Th3Te3H3IBr2 (Cm, monoclinic); r²SCAN+rVV10; volume: 27.2 Å³ per atom
Cs2Rb2BeP2 (R-3m); WC; energy of formation: -0.37 eV per atom
Li2Al2SSe3 (C2, monoclinic); r²SCAN+rVV10+SOC; energy of formation: -1.32 eV per atom
ordered Mg0.25Zn0.75O (I-42m, tetragonal), +0.5% [100] uniaxial strain; evGW@r²SCAN; calculated band gap: 4.15 eV [observed: Mg0.25Zn0.75O (alloy, wurtzite, P63mc): band gap 3.8 eV (film, 300 K, optical absorption)]